Computed values

Q: What does r2SCAN give for monoclinic Bi2SbS2 (C2/m) (+1.5% biaxial strain in the (001) plane)?
A: The volume is 29.6 Å³/atom.

Task: estimate the PBEsol result for MnFe3PtNi (Pmm2) (remark: doubtful).
Answer: volume 11.7 Å³/atom

Task: estimate the r²SCAN+rVV10 result for trigonal Ce2ZrO6 (P-3m1).
Answer: volume 12.5 Å³/atom

Task: estimate the HSE06 result for tetragonal Ta4Ru2NiAl9 (P4mm).
Answer: volume 15.1 Å³/atom

Task: estimate the r²SCAN+rVV10 result for monoclinic ordered In0.5Al0.5Cl3 (C2) (+1.5% uniaxial strain along [100]).
Answer: volume 24.3 Å³/atom

Q: What does r2SCAN give for rhombohedral BaNiSe2O8 (R-3)?
A: The volume is 13.6 Å³/atom.

Task: estimate the HSEsol result for rhombohedral CoSc2O (R-3m) (-3% uniaxial strain along [0001]).
Answer: volume 12.9 Å³/atom

Q: What does rev-vdW-DF2 give for hexagonal TlGaSSe (P6_3mc)?
A: The volume is 26.2 Å³/atom.

Experimentally, IrSn (P63/mmc) at ambient pressure has a volume of 19.05 Å³/atom (diffraction).
Task: estimate the r2SCAN result for NiAs-type IrSn (at 6 GPa).
Answer: volume 18.9 Å³/atom

Q: What does SevenNet-0 (machine-learned potential) give for tetragonal La2Ir4GaPb3 (P-4m2) (remark: doubtful: it relaxed to a cell whose proportions differ from the given one's by over 8%)?
A: The volume is 22.8 Å³/atom.

Q: What does r2SCAN give for monoclinic Nb2Ge3 (C2/m)?
A: The volume is 16.6 Å³/atom.

Task: estimate the SCAN result for hexagonal Mg2Y2O5 (P6_3/mmc).
Answer: volume 14.1 Å³/atom